First-principles data

NiPt$_2$Ag$_5$ in Cmmm was studied in HSE, where its theoretical E$_g$ equals 0.00 eV. Within GGA-PBEsol, the (110) surface of YNpSb2 in P4/mmm (6.1 Å film) is found to have a theoretical E$_g$ of 0.00 eV. CoPt$_3$Ni$_2$ in C2/m was studied in HSE, where its theoretical E$_g$ equals 0.00 eV. rhombohedral lead zirconate in R3c was studied in MN12-SX, where its theoretical E$_g$ equals 4.35 eV. Within HSE, the (010) surface plane of Ca$_2$N$_2$I in C2/c (film thickness 8.1 Å) is found to have a theoretical E$_g$ of 1.61 eV. Within BEEF-vdW, SnSi$_3$CGe$_3$ in Amm2 is found to have a theoretical E$_g$ of 0.00 eV. The (001) surface plane of europium orthochromite (EuCrO$_3$) (film thickness 8.0 Å) was studied in HSE (remark: not the ground state; doubtful: a label or description may not fit the structure that was computed), where its theoretical E$_g$ equals 0.91 eV. The (110) surface plane of SrPdTe in I4$_1$md (film thickness 9.4 Å) was studied in GGA-PBEsol, where its theoretical E$_g$ equals 0.51 eV. La$_2$SeS$_3$ in Imm2 was studied in HSE, where its theoretical E$_g$ equals 2.51 eV. Within optPBE-vdW, the (010) surface of RbInP in C2/m (10.4 Å film) is found to have a theoretical E$_g$ of 0.36 eV. Within HSE06+D3(BJ), ZrVSnSe$_6$ in Cm is found to have a theoretical E$_g$ of 0.00 eV. Sc$_8$AsP$_3$Sb$_4$ in I4/mmm was studied in GGA-PBEsol, where its theoretical E$_g$ equals 0.00 eV. Within HSE, W$_3$Mo$_2$Ni in Amm2 is found to have a theoretical E$_g$ of 0.00 eV. The (010) surface plane of IrCo$_2$Cu$_2$Al$_5$ in C2/m (film thickness 8.0 Å) was studied in HSE, where its theoretical E$_g$ equals 0.00 eV. La$_2$Pt$_3$HgSn$_4$ in P$\bar{4}$m2 was studied in optPBE-vdW, where its theoretical E$_g$ equals 0.00 eV. The (100) surface of Fe5Rh in C2/m (4.3 Å film) was studied in r2SCAN+rVV10, where its theoretical E$_g$ equals 0.00 eV. Within r²SCAN, the (100) surface plane of Ti$_4$N$_3$ in I4/mmm (film thickness 4.2 Å) is found to have a theoretical E$_g$ of 0.00 eV. The (101) surface plane of Cr$_4$Ga in I4/m (film thickness 7.9 Å) was studied in r²SCAN, where its theoretical E$_g$ equals 0.00 eV. Within rev-vdW-DF2, the (001) surface plane of Pd$_2$Te in I4/mmm (film thickness 12.3 Å) is found to have a theoretical E$_g$ of 0.00 eV. Within HSE12, SrYAgIn in I-4m2 is found to have a theoretical E$_g$ of 0.00 eV. Within r²SCAN, the (11$\bar{2}$0) surface plane of Ti$_2$Ru$_3$Sb$_2$ in R3m (film thickness 4.4 Å) is found to have a theoretical E$_g$ of 0.24 eV. W4S4Te3Se in Cm was studied in rev-vdW-DF2 (remark: doubtful: the gap is so narrow that the bands may be crossed or inverted), where its theoretical E$_g$ equals 0.11 eV. Within HISS, the (110) surface of Mo8Ru in I4/mmm (6.6 Å film) is found to have a theoretical E$_g$ of 0.00 eV. Within r²SCAN, the (101) surface plane of CaY$_2$Au$_3$ in P4/mmm (film thickness 10.1 Å) is found to have a theoretical E$_g$ of 0.00 eV. A sheet of Ga2TeSe in C2/m (2 layers) was studied in PBEsol+D3(BJ), where its theoretical E$_g$ equals 1.10 eV. Measurements on GaTe0.5Se0.5 (alloy, monoclinic, C2/m) find a band gap of 1.8 eV (nanostructure, photoluminescence). The (11$\bar{2}$0) surface plane of MnFe$_2$Ni in R$\bar{3}$m (film thickness 3.6 Å) was studied in HSE, where its theoretical E$_g$ equals 0.00 eV. Within r2SCAN+SOC, the (100) surface of CaYZn4 in Immm (4.4 Å film) is found to have a theoretical E$_g$ of 0.00 eV. Within HSE, the (010) surface of PbSn2Te3 in Immm (9.5 Å film) is found to have a theoretical E$_g$ of 0.81 eV. The (100) surface plane of YRh$_2$Sn in I4/mmm (film thickness 11.1 Å) was studied in HSE, where its theoretical E$_g$ equals 0.00 eV. The (100) surface plane of Ba$_4$SbTe$_2$Br in I4/mmm (film thickness 13.8 Å) was studied in HISS, where its theoretical E$_g$ equals 1.45 eV. The (10$\bar{1}$0) surface plane of Pd$_2$NiTe$_6$ in P$\bar{3}$1m (film thickness 17.9 Å) was studied in HSE, where its theoretical E$_g$ equals 0.00 eV. a Ca₂AgN(001) slab in Cmcm (7.3 Å film) was studied in HSE, where its theoretical E$_g$ equals 0.00 eV.